Calculated properties

Crystal & Space group & System & experiment & Theory & Cell volume per atom [Å^3/atom] \\
\hline
Y4TiSb5 & Pmmn, No. 59 & - & - & r2SCAN+rVV10 & 28 \\
Sr3AuPO2 & Cmme, No. 67 & - & - & r²SCAN & 22 \\
LiScRhSb & F-43m, No. 216 & - & - & r²SCAN & 16 \\
Cu2IrO5 & C2/c, No. 15 & - & - & r²SCAN & 10 \\
cubic Lu2O3 & - & non-spin-polarized & Lu2O3 (Ia-3): volume = 14.04 Å³/atom (diffraction) & r²SCAN & 14 \\
Ag2ZnSnS3 & P4/nmm, No. 129 & - & - & r2SCAN+rVV10 & 21 \\
Zn2N & R-3m, No. 166 & - & - & r²SCAN & 13 \\
FeGaGe2 & P-3m1, No. 164 & - & - & r²SCAN & 17 \\
LaRuSiO5 & P-1, No. 2 & - & - & HSE & 12 \\
AgTiVO5 & P21/c, No. 14 & - & - & r²SCAN & 13 \\
Li2Ni2(SO4)3 & Pbcn, No. 60 & - & - & r2SCAN+U & 12 \\
Bi4Se5 & P-3m1 & - & - & r²SCAN & 31 \\
YZrNi2Si2 & P63/mmc, No. 194 & - & - & r²SCAN & 17 \\
Tl5Si2 & P-3m1, No. 164 & - & - & r²SCAN & 28 \\
Sr5O4 & Pmmn, No. 59 & - & - & r²SCAN & 21 \\
ZnWO3 & Fddd, No. 70 & - & - & r2SCAN+U & 12 \\
Fe3NiGe4 & R3, No. 146 & - & - & r²SCAN & 13 \\
YCo3Cu2 & P6/mmm, No. 191 & - & - & r²SCAN & 14 \\
V3NiSb5 & C2/m, No. 12 & - & - & r2SCAN+rVV10 & 21 \\
ThTe2 & P4212, No. 90 & - & - & r2SCAN+rVV10 & 33 \\
CrAgGe2 & Amm2, No. 38 & - & - & r²SCAN & 19 \\
YAl(BO3)2 & P63/m, No. 176 & - & - & r²SCAN & 10 \\
Mg3MnScN4 & P2/c, No. 13 & - & - & r²SCAN & 12 \\
Pb2ZrO5 & P21/c, No. 14 & - & - & r2SCAN+rVV10 & 14 \\
CuPdO2 & I4122 & - & - & r2SCAN+U & 12 \\
Mn2Ti5N8 & I4/mmm & - & - & r²SCAN & 10 \\
K2Nb4O11 & P1, No. 1 & - & - & GGA-PBEsol & 12 \\
BiNb2O7 & P1, No. 1 & - & - & r2SCAN+rVV10 & 15 \\
Mn2VS4 & P-1 & - & - & r2SCAN+rVV10 & 17 \\
Bi2VTe5 & P4/mmm, No. 123 & - & - & r2SCAN+rVV10 & 31 \\
Co2Au2Se5 & P63/mmc, No. 194 & - & - & r2SCAN+rVV10 & 19 \\
CsBeVS3 & Cmcm, No. 63 & - & - & r²SCAN & 22 \\